Simulation summary

- CSi5 in P3m1, no. 156: DFT (r2SCAN) DOS near EF (about ±0.2 eV) 0.067 states/eV per atom
- ZrCl3 in P-31m: vdW-DF-C09 DOS at the Fermi level 0.852 states/eV per atom
- cubic Na2WO4, +0.8% biaxial strain parallel to (001): DFT-PBE directionally averaged hole effective mass (harmonic mean) 4.469 m_0, strain energy Es 0.522 meV/atom, direction-averaged in-plane stress σip (positive for tension) 0.775 GPa
- Sb4Se3Te3, two-dimensional structure, uniaxially strained by +2.25% along a shortest lattice vector, transverse dimensions unchanged: HSE06@PBE calculated smallest valence-to-conduction band gap at the same k-point 1.196 eV
- TaWMoSi6 (tantalum tungsten molybdenum silicide) in Cm, no. 8: SevenNet-0 (machine-learned potential) (remark: without LO-TO splitting) highest-frequency Γ mode without LO–TO splitting 344 cm⁻¹
- SnZrGe2S8 in Pmm2: DFT (LDA) (remark: doubtful: it includes the strain energy of another functional's geometry) ΔHf -0.70 eV/atom
- Ta2Se5 (tantalum selenide) in Cmmm, no. 65: DFT (r2SCAN) density 6.321 g/cm^3, average nearest-neighbour interatomic distance 2.502 Å, a 5.136 Å, cell parameter along the b axis 15.56 Å, lattice constant c 4.977 Å, Se-site bond distance averaged over the first neighbor shell 2.541 Å
- KAgMnS2 in I-4m2: DFT-PBEsol (remark: not the ground state; without LO-TO splitting) highest-frequency Γ mode without LO–TO splitting 265 cm⁻¹
- BeZnSe2 (beryllium zinc selenide) in P3m1, no. 156, +4.5% shear, axes [0001] and [11-20]: revPBE (remark: doubtful: the cell isn't fully relaxed) calculated electronic band gap 2.20 eV
- ferroelectric orthorhombic HfO2, +2.4% biaxial strain parallel to (001): SevenNet-l3i5 (machine-learned potential) volume per atom 11.7 Å3/atom; vs observed: unstrained HfO2 (P21/c): volume = 11.53 Å³/atom (diffraction)
- AlInN2 (aluminum indium nitride) in Cm, no. 8, -0.75% biaxial strain parallel to (001): DFT-PBEsol (remark: doubtful) relative permittivity εr (electronic contribution, averaged over directions) 6.159, directionally averaged long-wavelength refractive index 2.482
- Zr2TiSnTe8 in P2/m: DFT-PBE ΔHf -0.62 eV/atom
- BaFeO3 (barium iron oxide) in Pm-3m, no. 221, +0.75% shear, axes [001] and [110]: DFT (r2SCAN) magnetization M 0.80 μB per atom; vs observed: unstrained BaFeO3 (cubic perovskite, Pm-3m): saturation moment per atom = 0.7 μB (powder, in a saturating field, magnetisation)
- GeSi3O8 in C2, +1.6% biaxial strain in the (001) plane: hybrid DFT (HSE06) calculated electronic band gap 6.90 eV
- Ba2ZrSnO6 (barium zirconium tin oxide) in Fm-3m, no. 225: DFT-PBEsol conduction-band effective mass 0.46 m_0
- MoTe2, sheet, -1% biaxial strain in its plane: DFT-PBE calculated electronic band gap 1.09 eV
- YInF6 in P4/mmm, -1.5% biaxial strain in the (110) plane: DFT (r2SCAN) volume per atom 18.9 Å3/atom
- Sn4Si4C5Ge3 in P3m1, no. 156: rev-vdW-DF2 a 3.447 Å, lattice constant c 26.91 Å, density 5.189 g/cm^3, average nearest-neighbour interatomic distance 2.104 Å, shortest C–neighbor distance in the first coordination shell 1.842 Å, largest C–ligand distance in the first coordination shell 2.171 Å
- SnPtS2Te2 in P2/m, no. 10, -1.5% biaxial strain parallel to (001): optB86b-vdW DOS near EF (about ±0.2 eV) 0.260 states/eV per atom
- SnGe2O3 in P4/mmm: SevenNet-0 (machine-learned potential) (remark: doubtful: it relaxed to a cell whose proportions differ from the given one's by over 8%) volume per atom 13.6 Å3/atom
- MnS2 (manganese sulfide) in Pnma, no. 62: DFT-PBEsol ΔHf -0.59 eV/atom; vs observed: MnS2 (Pa-3): formation enthalpy = -53.5 kcal/mol (298 K)
- rutile TiO2 in P4_2/mnm, no. 136: GW (G₀W₀@PBE) calculated smallest valence-to-conduction band gap at the same k-point 3.205 eV; vs observed: smallest direct gap = 3.2 eV (rutile)
- rutile NiF2 in P42/mnm: DFT (LDA) volume per atom 10.3 Å3/atom; vs observed: volume = 11.12 Å³/atom (diffraction)
- YGe2 in P6/mmm: DFT (r2SCAN) DOS near EF (about ±0.2 eV) 0.448 states/eV per atom, Fermi velocity averaged over the Fermi surface 7.264 10⁵ m/s
- Bi2Te3 (bismuth telluride) in R-3m, no. 166: PBE+D3 volume per atom 34.9 Å3/atom; vs observed: volume = 33.95 Å³/atom (diffraction)
- InAlAsSb in R3m, no. 160: SevenNet-l3i5 (machine-learned potential) minimum optical phonon frequency ω_min at the Γ point (imaginary modes negative) 45.22 cm⁻¹
- intermetallic FeCo2Ni in P4mm, no. 99: SevenNet-0 (machine-learned potential) elastic constant C44 99.41 GPa, Hill-averaged Poisson ratio 0.326, polycrystalline longitudinal sound velocity 5.449 km s⁻¹, aggregate shear-wave velocity VS 2.766 km s⁻¹, ΘD (elastic) 417.4 K
- GaIn2N3 in P3m1: DFT-PBE (remark: doubtful) elastic constant C44 52.80 GPa, Hill-averaged Poisson ratio 0.302, empirically predicted hardness HV 9.094 GPa, polycrystalline longitudinal sound velocity 5.736 km s⁻¹, aggregate shear-wave velocity VS 3.053 km s⁻¹, ΘD (elastic) 415.3 K
- Mo4Se5S3 in Cm, +1% uniaxial strain along [010], other dimensions held: DFT (LDA) (remark: doubtful) conduction-band effective mass 0.70 m_0
- InGa2As3 (indium gallium arsenide) in I-4m2, no. 119, +2.4% equibiaxial strain in (001), other strain components zero: DFT-PBE strain energy Es 10.52 meV/atom, direction-averaged in-plane stress σip (positive for tension) 2.720 GPa
- Li5PS4Cl2 in Amm2, no. 38, -0.75% axial strain in the [010] direction: DFT (LDA) conduction-band effective mass 1.18 m_0
- NbFeC (niobium iron carbide) in Pmma, no. 51: DFT-PBE a 10.71 Å, cell parameter along the b axis 3.025 Å, lattice constant c 6.018 Å